First-principles data

Formula & Symmetry & System & experiment & Theory & Remark & Computed min. direct gap [eV] \\
\hline
H₂SeO₃ & P1, triclinic & at 6 GPa & - & PBE0@PBE & - & 7.091 \\
SiO₂ & Ima2, orthorhombic & +2% uniaxial strain along [100], other dimensions held & unstrained SiO2 (P42/mnm): optical gap 8.75 eV (single crystal, 290 K, optical absorption threshold) & HSE06@PBE & - & 7.612 \\
SnSi₄Ge₅ & Imm2, orthorhombic & - & - & DFT (PBEsol) & doubtful: the gap is so narrow that the bands may be crossed or inverted & 0.063 \\
1T-SnSe₂ & P3̄m1, trigonal & +3.6% shear strain between [1-100] and [0001] & unstrained SnSe2 (P-3m1): smallest direct gap 1.62 eV (optical measurement) & PBEsol+D3 & - & 0.733 \\